We ran GGA-PBEsol on Ti₂NbAl₉ (Immm) and found that its density of states within about 0.4 eV of the Fermi energy is 0.370 states/eV per atom, its VRH shear modulus G is 97.94 GPa, its E_Hill is 230.4 GPa, its Poisson's ratio (Voigt–Reuss–Hill average) is 0.176, its speed of sound (longitudinal, polycrystalline) is 8.070 km s⁻¹ and its speed of sound (shear waves, polycrystal) is 5.059 km s⁻¹.
We ran GGA-PBEsol on the Ag₂Cu₂TeO₆(010) surface (C2/m) (4.4 Å thick film) (remark: not the ground state) and found that its computed Eg is 0.0 eV.
We ran EAM (force field) on TaWCo₄ (P6₃mc) and found that its V/N is 13 A^3/atom.
We ran GGA-PBEsol on the point defect Zr_Ca in Ca₂Pd₃Zn (R-3m) (sublattice concentration 1/8) and found that its density of states within about 0.4 eV of the Fermi energy is 0.450 states/eV per atom.
We ran GGA-PBEsol on the ordered BaSn₀.₅Ge₀.₅(010) surface (Amm2) (10.3 Å thick film) and found that its density of states within about 0.2 eV of the Fermi energy is 0.792 states/eV per atom.
When the point defect Co_Nb (12-fold site) in Nb₅Se₄ (I4/m) (sublattice concentration 1/15) is calculated with DFT-LDA (remark: doubtful: it includes the strain energy of another functional's geometry), the ΔE_sub is 0.9 eV.
We ran r2SCAN+SOC on the point defect Y_Ta in bcc tantalum (Y doping level: 3.12%) and found that its density of states within about 0.4 eV of the Fermi energy is 1.291 states/eV per atom.
When BaAgSi (Immm) is calculated with r²SCAN, the density of states within about 0.4 eV of the Fermi energy is 0.591 states/eV per atom.
We ran GGA-PBEsol on the RbKAg₂Te₂(11-20) surface (P-3m1) (9.5 Å thick film) and found that its specific surface energy is 0.4 J m-2.
When SmAu2Si2 (I4/mmm) is calculated with GGA-PBEsol, the unit-cell edge length a is 4.289 Å, the c-axis lattice parameter is 10.11 Å, the mass density is 10.73 g/cm³, the ⟨dNN⟩ is 2.594 Å and the shortest interatomic distance is 2.319 Å. In the lab, SmAu2Si2 (I4/mmm) shows a = 4.26, c = 10.17 Å (ThCr2Si2 type, X-ray powder diffraction).
We ran r²SCAN on the Mg₄Ag₃Sn(11-20) surface (R-3m) (11.8 Å thick film) and found that its density of states within about 0.2 eV of the Fermi energy is 0.342 states/eV per atom.
We ran HSE06+D3(BJ) on an isolated sheet of Ti₂Pt₃S₅Se₅ (Cm) (1L) (remark: doubtful: the cells may differ in a second way, such as a distortion that only some of them made, so their differences needn't come from the stated change) and found that its computed Eg is 1.3 eV.
We ran HSE on the point defect Zn_Rh× (site 1 of 2) in Rh₃Zn (I4/mmm) (supercell size: 32 atoms) and found that its density of states within about 0.4 eV of the Fermi energy is 0.580 states/eV per atom.
We ran DFT-LDA on the point defect Ni_Au in A15 Ti₃Au (Ni doping level: 25%) and found that its density of states within about 0.4 eV of the Fermi energy is 1.111 states/eV per atom.
We ran r2SCAN+rVV10 on the V₂Al₃(110) surface (P4/m) (8.5 Å thick film) and found that its density of states within about 0.2 eV of the Fermi energy is 0.634 states/eV per atom.
When wakefieldite (yttrium orthovanadate) is calculated with mTASK, the computed largest energy gap near the Fermi level is 4.078 eV and the computed gap between the highest occupied and lowest unoccupied levels is 4.078 eV. Measurements on it find a band gap of 3.8 eV (zircon, single crystal, optical absorption and reflectance).
When Cs2PbF6 (P-3m1) is calculated with PET-MAD-S 1.6+D3(BJ) (machine-learned potential), the V/N is 19 A^3/atom.
We ran r2SCAN+SOC on the (111) surface of RhPt3 (Pm-3m) (6.7 Å film) (remark: doubtful: it includes the strain energy of another functional's geometry) and found that its specific surface energy is 1.8 J m-2.
When the (100) surface of Sr2PtI (P21/m) (12.3 Å film) is calculated with r2SCAN+SOC (remark: doubtful: it includes the strain energy of another functional's geometry), the specific surface energy is 0.3 J m-2.
When Zr₂AuAl₂ (C2/m) is calculated with r²SCAN, the unit-cell edge length a is 10.31 Å, the b is 4.197 Å and the c-axis lattice parameter is 9.924 Å.
When the point defect Ti_Ta (site 3 of 3) in Ta₅Mo₃ (C2/m) (sublattice concentration 1/15) is calculated with r²SCAN, the unit-cell edge length a is 10.28 Å, the b is 3.217 Å, the c-axis lattice parameter is 9.253 Å, the ⟨d⟩ from the doped site to its 14 NNs is 2.987 Å and the volume change per atom is -0.299 %.
When Sc2RuZn2 (I4/mmm) is calculated with PET-MAD-S 1.6 (machine-learned potential) (remark: doubtful: it relaxed to a cell whose proportions differ from the given one's by over 8%), the V/N is 17 A^3/atom.
We ran r²SCAN on VNiGa2 (P4/mmm) and found that its E_form is -0.3 eV/atom.
We ran GGA-PBEsol on Te2SeSO8 (Cm) and found that its photon energy at which the absorption coefficient reaches 10 μm⁻¹ is 3.102 eV, its power reflection coefficient at 589 nm is 17.53 %, its n at 589 nm is 2.441, its k (589 nm) is 0.000, its n at 193 nm is 1.873 and its k (193 nm) is 1.186.